First-principles data

## barium zirconium titanium oxide (Ba<sub>3</sub>ZrTi<sub>2</sub>O<sub>9</sub>) (Amm2, #38)
DFT-PBEsol results
computed band gap: 2.08 eV

## CuK<sub>5</sub>O<sub>2</sub>Te (P4/mmm, #123)
DFT-HSE06 results
computed smallest direct gap: 2.640 eV

## LiLaSe2 (R-3m)
AM05 results
volume: 25.5 Å³ per atom

## magnesium titanium carbide (MgTi<sub>3</sub>C) (Pm-3m, #221)
DFT-HSE06 results
computed band gap: 0.00 eV

## La-Co-In compound LaCoIn<sub>6</sub> (P4/mmm, #123)
BEEF-vdW results
density of states within about 0.2 eV of the Fermi level: 0.481 states/eV per atom
shear modulus (Hill average): 25.78 GPa
Young's modulus (Hill average): 66.33 GPa
elastic constant C11: 83.53 GPa
elastic constant C12: 40.41 GPa
elastic constant C13: 36.69 GPa

## MnFe4Al3 (P4/mmm)
DFT-HSE06 results
remark: doubtful: it relaxed to a cell whose proportions differ from the given one's by over 8%; without LO-TO splitting
highest zone-center phonon frequency: 336 cm⁻¹

## strontium lanthanum silver selenide (SrLaAgSe<sub>3</sub>) (C2/m, #12)
DFT-PBEsol results
mean electron effective mass: 0.40 electron masses

## Ti-Pt-Al compound TiPt<sub>2</sub>Al (P4/mmm, #123), -3% biaxial (001) strain at constant perpendicular cell length
EAM (force field) results
remark: doubtful: it relaxed to a cell whose proportions differ from the given one's by over 8%
energy relative to the unstrained cell: 38.06 meV/atom
mean in-plane stress, positive in tension: -14.12 GPa

## alpha-SnSe (Pnma, #62), shear strain of +2.4% between the [100] and [010] directions
DFT (LDA) results
mean electron effective mass: 0.10 electron masses

## Pd<sub>8</sub>Ge<sub>2</sub>Bi (C2/m, #12)
r2SCAN+SOC results
density of states within about 0.4 eV of the Fermi level: 0.391 states/eV per atom

## TiNb3S8 (P-3m1), -2% biaxial strain in the (0001) plane
SOGGA11 results
computed band gap: 0.00 eV

## Sr3SiN3 (R-3)
SCAN results
remark: doubtful: it includes the strain energy of another functional's geometry
formation energy: -1.09 eV per atom

## iron tungsten silicide (Fe<sub>5</sub>WSi<sub>4</sub>) (P4/mmm, #123)
PET-OMat-S (machine-learned potential) results
bulk modulus: 247 GPa

## lanthanum iridium iron boride (LaIrFeB<sub>2</sub>) (I-4m2, #119)
MACE-MPA-0 (machine-learned potential) results
shear modulus (Hill average): 61.67 GPa
Young's modulus (Hill average): 155.5 GPa
elastic constant C11: 226.3 GPa
elastic constant C12: 48.91 GPa
elastic constant C13: 65.80 GPa
elastic constant C33: 165.0 GPa

## CsIO<sub>3</sub> (R3m, #160), (0001) biaxial strain, ε = -1.6%
BLYP results
hole mass (harmonic mean over directions): 0.968 m_e
energy relative to the unstrained cell: 1.558 meV/atom
mean in-plane stress, positive in tension: -0.711 GPa

## SnSi<sub>4</sub>C (P3m1, #156), (0001) biaxial strain, ε = -3%
DFT-HSE06 results
density of states within about 0.4 eV of the Fermi level: 0.197 states/eV per atom

## Al<sub>2</sub>Co<sub>2</sub>RuFeTi<sub>2</sub> (P-4m2, #115)
DFT-r2SCAN results
computed band gap: 0.17 eV

## Lu2Mn2O3Se2 (I4/mmm)
PET-OMat-S (machine-learned potential) results
remark: not the ground state
shear modulus (Hill average): 15.88 GPa
Young's modulus (Hill average): 44.79 GPa
elastic constant C11: 181.0 GPa
elastic constant C12: 72.36 GPa
elastic constant C13: 52.47 GPa
elastic constant C33: 88.10 GPa

## Na<sub>2</sub>CsSbSe<sub>4</sub> (I-42m, #121), +0.8% uniaxial deformation along [100]
DFT-r2SCAN results
hole mass (harmonic mean over directions): 1.677 m_e
energy relative to the unstrained cell: 0.113 meV/atom
uniaxial stress, positive in tension: 0.230 GPa

## Hf2SSeTe2 (Pmm2, #25), at 1.5 GPa
DFT-r2SCAN results
volume: 28.1 Å³ per atom

## rubidium silver sulfide (RbAg<sub>3</sub>S<sub>2</sub>) (C2/m, #12)
AM05 results
volume: 22.7 Å³ per atom
lab value: volume 23.08 Å³/atom (diffraction)

## CuSrSeF (P4/nmm, #129)
DFT-PBEsol results
volume: 17.6 Å³ per atom
lab value: volume 18.25 Å³/atom (diffraction)

## barium strontium calcium oxide (BaSrCa<sub>4</sub>O<sub>6</sub>) (C2/m, #12)
evGW0@PBEsol results
computed band gap: 4.93 eV

## CoBaSeSO<sub>8</sub> (Cm, #8), collinear up-up-down state
PBE0 results
remark: doubtful
energy relative to the parallel start: 5.186 meV per Co atom

## barium strontium palladium oxide (Ba<sub>3</sub>SrPd<sub>2</sub>O<sub>6</sub>) (C2, #5)
DFT-PBEsol results
computed band gap: 0.19 eV

## TaW6Co (P4/mmm)
optB88-vdW+SOC results
density of states within about 0.2 eV of the Fermi level: 0.733 states/eV per atom
largest spin moment on one atom: 1.232 μB
largest orbital moment on one atom, in size: 0.142 μB

## magnesium copper lead selenide (MgCu<sub>2</sub>PbSe<sub>4</sub>) (I-4, #82)
PET-OMAD-S (machine-learned potential) results
volume: 24.3 Å³ per atom

## ZrScC4 (P6/mmm), on the lattice of ZrScB4
BEEF-vdW results
density of states within about 0.2 eV of the Fermi level: 0.376 states/eV per atom

## C<sub>28</sub>H<sub>24</sub>N<sub>2</sub>O<sub>4</sub>S<sub>4</sub> (P-1, #2), pressure: 3 GPa
rVV10 results
remark: doubtful: the cell isn't fully relaxed
mean electron effective mass: 1.52 electron masses

## hexagonal La<sub>2</sub>O<sub>3</sub>, shear strain of +2.4% between the [0001] and [1-100] directions
DFT-r2SCAN results
energy relative to the unstrained cell: 1.920 meV/atom
shear stress: 1.561 GPa

## CrAu2Ni (I-4m2), on the lattice of CrPt2Ni
TASK results
net magnetic moment: 0.00 μB per atom

## cesium scandium iodide (Cs<sub>2</sub>ScI<sub>5</sub>) (P4/mmm, #123), -0.75% uniaxial deformation along [001]
DFT-HSE06 results
volume: 51.5 Å³ per atom